Crystal	Space group	Case	Method	Atomic volume [Å³ per atom]	experimental value
La₄Ir₂Br	R3̄m	-	r2SCAN+rVV10	31.6	-
ZrNi₄In	F4̄3m	-	PBEsol	13.3	-
HfCrGe₂	Pbam	-	r2SCAN	16.1	-
CuRh₂O₄	I4₁/amd	-	r2SCAN	10.9	volume 10.76 Å³/atom (295 K, diffraction)
CsW₂O₆	Fd3̄m	-	PBEsol	15.3	-
Al₇CrW₁₂O₄₈	P1	-	r2SCAN	15.5	-
Y₃Si₄	Immm	spin polarization neglected	r2SCAN	20.5	-
IrZnIn	Pnma	-	r2SCAN	16.6	-
LiAg₂₃S₈F₈	P1	-	r2SCAN	17.8	-
La8Hf15FeIr16	P-4m2	-	r2SCAN	22.2	-
In17AlMo3O36	P1	-	HSE06	12.1	-
Zr₃Si	P4₂/n	-	r2SCAN+rVV10	20.5	-
Li₄Pd₃Ga	R3m	-	r2SCAN	13.5	-
Na3Ag3W2O6F6	R-3	-	r2SCAN+rVV10	13.2	volume 13.63 Å³/atom (diffraction)
Na2CuTaSe4	Fddd	-	r2SCAN	26.7	-
RbTi₃NbO₉	Pmn2₁	-	r2SCAN	13.0	-
ZnC₆O₃NH₁₄Cl	P1̄	-	r2SCAN+rVV10	8.6	volume 8.90 Å³/atom (150 K, diffraction)
Cd5ZnO6	C2/m	-	r2SCANh	12.4	-
lithium scandium oxide (LiScO₂)	I4₁/amd	-	r2SCAN	10.2	-
ScAsO3	R3m	-	r2SCAN	14.6	-
BiAs₃	R3̄m	-	r2SCAN	27.1	-
Tl₂NpF₆	Cmcm	-	r2SCAN	17.4	-
Ta₂CF₂	P3̄m1	-	r2SCAN	12.6	-
Cr₂Rh₃	Cmcm	-	r2SCAN+rVV10	13.4	-
molybdenum hemicarbide (Mo₂C)	P3̄1m	-	r2SCAN	12.4	-
LiCd₂GaTe₄	I4̄	-	r2SCAN+rVV10	31.8	-
Tl2TeS4	P21/c	-	r2SCAN+rVV10	29.2	-
perovskite CaNbO₃	-	-	HSE06	12.2	-
NiB₁₂S₁₁O₅₄	P1	-	r2SCAN+rVV10	10.5	-
Ba₁₁Bi₉O₃₀	P1̄	-	r2SCAN	16.8	-
Hf2Sb2H	P-4m2	-	r2SCAN	19.0	-
Sc3GaO6	Ia-3	-	r2SCAN+rVV10	11.3	-